Calculated properties

AlAs3Ga3In2Sb3 (P1, #1) by DFT-PBEsol -> atomic volume 27.5 Å³ per atom
BeSe3Zn2 (P3m1, #156) by DFT-r2SCAN -> atomic volume 20.9 Å³ per atom
ordered Hf0.25Ti0.75Si (Pmc2_1, #26) by PET-OMat-S (machine-learned potential) -> atomic volume 15.6 Å³ per atom
MnP-type NiSi by DFT-PBEsol -> atomic volume 11.8 Å³ per atom [experiment: volume 12.10 Å³/atom (diffraction)]
BiInS2 (C2/m, #12) by SevenNet-l3i5 (machine-learned potential) -> atomic volume 26.6 Å³ per atom
MoTa4 (R-3m, #166) by EAM (force field) -> atomic volume 17.5 Å³ per atom
CoRuScZr (F-43m, #216) by PET-OMat-S (machine-learned potential) -> atomic volume 16.4 Å³ per atom
AlBN2 (Pc, #7) by DFT-PBEsol -> atomic volume 9.0 Å³ per atom